DFT results

MgH2 (Imma) (started as Imma) was studied in DFT-LDA, where its total energy with respect to the rutile-type structure equals 150.2 meV atom⁻¹. Within MACE-MPA-0 (machine-learned potential), rhombohedral Sc2InAlO6 (R3) is found to have a lowest zone-center optical phonon frequency (negative if imaginary) of 160.3 cm-1. β-MoSi2 (P6222) (+3.6% biaxial strain in the (0001) plane, other dimensions held) was studied in PET-OMAD-S (machine-learned potential) (remark: without LO-TO splitting), where its highest-frequency Γ mode without LO–TO splitting equals 380 cm-1. Experiment gives unstrained MoSi2 (I4/mmm) a highest zone-centre phonon of 440 cm⁻¹ (Raman scattering). rhombohedral GaFeO3 (R-3) (uniaxially strained by -4.5% along [1-100], zero transverse strain) was studied in GGA-PBEsol, where its largest local spin magnetic moment μ_spin equals 3.808 μB, its strain energy per atom equals 23.98 meV atom⁻¹ and its stress along the uniaxial loading direction (positive for tension) equals -17.29 GPa. In experiments on unstrained GaFeO3 (Pna21), the ordered moment is 4.5 μB (for Fe, Fe2 site). tetragonal Sr3Zr3Sn2C2 (P-4m2) was studied in PBE+rVV10L (remark: doubtful: it includes the strain energy of another functional's geometry), where its E_f equals -0.20 eV per atom. BaSrTi2O6 (Cm) (+1.6% biaxial strain in the (010) plane, other dimensions held) was studied in GGA-PBEsol, where its strain energy per atom equals 5.483 meV atom⁻¹ and its direction-averaged in-plane stress σ_ip (positive for tension) equals 4.519 GPa. SnGeSi2O8 (C2) (+1.2% biaxial strain in the (001) plane) was studied in MACE-MPA-0 (machine-learned potential), where its strain energy per atom equals 0.711 meV atom⁻¹ and its direction-averaged in-plane stress σ_ip (positive for tension) equals 0.580 GPa. Within HSE06@PBE, trigonal CdZn2S3 (P3m1) ((0001) plane strained biaxially by +1.6%) is found to have a calculated E_gap of 2.52 eV. B2CS (R3m) (+2.4% biaxial strain in the (11-20) plane, other dimensions held) was studied in GLLB-SC, where its calculated E_gap equals 1.87 eV. NdNiPdAl3 (P63/mmc) was studied in GGA-PBEsol, where its largest local spin magnetic moment μ_spin equals 2.991 μB. trigonal In2GaAlN4 (P3m1) ((0001) plane strained biaxially by -0.5%) was studied in GFN1-xTB (tight binding), where its strain energy per atom equals 0.331 meV atom⁻¹ and its direction-averaged in-plane stress σ_ip (positive for tension) equals -0.745 GPa. monoclinic SiCO4 (P2_1) (+2.4% (010) biaxial strain, out-of-plane dimension fixed) was studied in GGA-PBEsol, where its strain energy per atom equals 6.195 meV atom⁻¹ and its direction-averaged in-plane stress σ_ip (positive for tension) equals 3.701 GPa.